1. WNi2 (space group C2/m): PET-OMat-S (machine-learned potential) average volume per atom 12 Å³/atom
2. Br₂Ca (space group Pnma): r²SCAN+rVV10+SOC average volume per atom 32 Å³/atom [measured: Br2Ca (Pnnm): volume 32.74 Å³/atom (diffraction)]
3. GeN₄O₂SnTi₈ (space group Imm2), -2.4% biaxial strain parallel to (001): DFT-r2SCAN average volume per atom 11 Å³/atom
4. GaIn₃PdSr (space group Cm), under uniaxial strain of -1% in the [010] direction: DFT-HSE06 average volume per atom 23 Å³/atom
5. AgCuSb₂Se₄ (space group Pmn2₁): DFT-r2SCAN average volume per atom 26 Å³/atom
6. WFe3Ni4 (space group I4/mmm), at 4 GPa: DFT-PBEsol average volume per atom 11 Å³/atom
7. Al₆IrNi₄Ru (space group I4mm): PET-OMat-S (machine-learned potential) average volume per atom 13 Å³/atom
8. KTlCl4 (space group I41/a): DFT-HSE06 average volume per atom 32 Å³/atom [measured: volume 30.33 Å³/atom (diffraction)]